Compound, Symmetry, System, Theory, Remark, Result, experimental value
Ti3Pt2Si, P4/mmm, on the lattice of Ti3Pt2Ga, HSEsol, -, density of states within about 0.2 eV of the Fermi level 0.599 states/eV per atom, -
W3RuCN, "C2, #5", -, HSE06, -, calculated band gap 0.00 eV, -
strontium selenate (SrSeO4), "I41/amd, #141", -, PBEsol, -, formation energy -1.74 eV per atom, SrSeO4 (P21/c): formation enthalpy -1143 kJ/mol (298 K)
Zr3Se3S2Te, "P1, #1", -, HSE06, -, calculated smallest direct gap 1.558 eV, -
Cs2SeI4, I4/mmm, "+3% biaxial strain in the (001) plane, other dimensions held", r2SCAN, -, lowest optical phonon at the zone centre (negative if imaginary) 18.27 cm⁻¹; mean electronic relative permittivity 3.321; long-wavelength refractive index (mean over directions) 1.822, -
TiIr, "Cmmm, #65", (001) plane strained biaxially by -0.75%, MS2, -, density of states within about 0.2 eV of the Fermi level 0.651 states/eV per atom; mean Fermi velocity 3.680 10⁵ m/s, -
ScZrLiZn, "P4mm, #99", -, MACE-MPA-0 (machine-learned potential), doubtful: it relaxed to a cell whose proportions differ from the given one's by over 8%, volume 19.1 Å³ per atom, -
SrHfO3, R-3, -, LDA, -, calculated band gap 4.48 eV, "SrHfO3 (cubic perovskite, Pm-3m): band gap 6.1 eV"
KCdTlCl6, P312, -, r2SCAN+SOC, -, formation energy -1.37 eV per atom, -
AlB2-type titanium diboride, "P6/mmm, #191", -, HSE06, -, volume 8.4 Å³ per atom, volume 8.55 Å³/atom (diffraction)
YAl2Ga2, "I4/mmm, #139", -, r2SCAN, doubtful: it relaxed to a cell whose proportions differ from the given one's by over 8%, calculated band gap 0.00 eV, -
Y6In2O, Fm-3m, -, HSE06, doubtful: it includes the strain energy of another functional's geometry, formation energy -0.97 eV per atom, -
CaB2GeO6, "R-3, #148", -, PBEsol, -, bulk modulus 137 GPa, -
Zn2Pb2SeS3, "Pm, #6", -, r2SCAN, -, electron effective mass 0.47 electron masses, -
NaSr2LaTe4, P2/m, -, r2SCAN, -, volume 36.1 Å³ per atom, -
KLiTa2O6, Pmm2, -, PBEsol, without LO-TO splitting, highest zone-center phonon 861 cm⁻¹, -
magnesium telluride (MgTe), "R-3m, #166", (0001) plane strained biaxially by +1%, LDA, -, volume 31.5 Å³ per atom, unstrained MgTe (P63mc): volume 33.00 Å³/atom (diffraction)
TaW2ReP4, "C2, #5", -, SevenNet-0 (machine-learned potential), without LO-TO splitting, highest zone-center phonon 320 cm⁻¹, -
Os3As2, "P-3m1, #164", +4.5% shear deformation between [0001] and [11-20], r2SCAN, -, lowest optical phonon at the zone centre (negative if imaginary) 73.84 cm⁻¹, -
ilmenite-type magnesium metagermanate, "R-3, #148", uniaxially strained by +1% along [0001], HSE06, -, calculated smallest direct gap 6.019 eV, "unstrained MgGeO3 (Pbca): optical gap 5.68 eV (polycrystal, 295 K, diffuse reflectance)"
AlBNP, "Pmm2, #25", uniaxially strained by +2.4% along [001], HSE06, -, calculated band gap 0.00 eV, -
CrB3, "R-3m, #166", at the lattice parameters of ReB3, HSE06, -, calculated band gap 0.00 eV, -
Sr2LuBiO6, C2/m, -, PBEsol, -, formation energy -2.50 eV per atom, -
L12 Pd3Sn, "Pm-3m, #221", -, PET-OMAD-S (machine-learned potential), -, bulk modulus 169 GPa, -
CsSiS3, "P-1, #2", uniaxially strained by +0.75% along [100], PBEsol, -, calculated band gap 2.20 eV, -
α-O, C2/m, at 3 GPa, r2SCAN+D3(BJ), without LO-TO splitting, highest zone-center phonon 1646 cm⁻¹, -
Ga6AlP3Sb4, "R3m, #160", at the lattice parameters of Ga6AlP3As4, LDA, -, density of states within about 0.4 eV of the Fermi level 0.067 states/eV per atom, -
Ca3SSe2, "P-3m1, #164", pressure: 2 GPa, DD-RSH-CAM, -, calculated smallest direct gap 4.468 eV, -
IrAgCu2, P4/mmm, at 2.5 GPa, r2SCAN, -, lowest optical phonon at the zone centre (negative if imaginary) 90.00 cm⁻¹, -
VCo3, Pm-3m, -, optB86b-vdW, -, calculated band gap 0.00 eV, -
Ga2NP, "R3m, #160", (0001) plane strained biaxially by -1.5%, HSE06, -, "energy relative to the unstrained cell 4.740 meV/atom; mean in-plane stress, positive in tension -3.630 GPa", -
Co4Ti3Al, Im-3m, -, r2SCAN, without LO-TO splitting, highest zone-center phonon 338 cm⁻¹, -